Calculated properties

At the r²SCAN level, Bi4Sc2Ba3 [C2/m, no. 12] shows a unit-cell parameter a of 15.81 angstrom, a lattice parameter b of 4.954 angstrom, a c of 10.80 angstrom, a mass density of 6.216 g cm⁻³, an average nearest-neighbor distance of 3.078 angstrom and a β (conventional cell) of 122.4 °.

According to HSE06+D3, C5N4 [R3c, no. 161] (under 3 GPa) has a unit-cell parameter a of 8.361 angstrom, a c of 11.02 angstrom, a mass density of 1.734 g cm⁻³, an average nearest-neighbor distance of 1.182 angstrom, a minimum distance from N to its nearest neighbors of 1.145 angstrom and a longest center-to-vertex distance in the N coordination polyhedron of 1.147 angstrom. Experimentally, C5N4 (R3c) at ambient pressure has a = 9.062, c = 11.625 Å.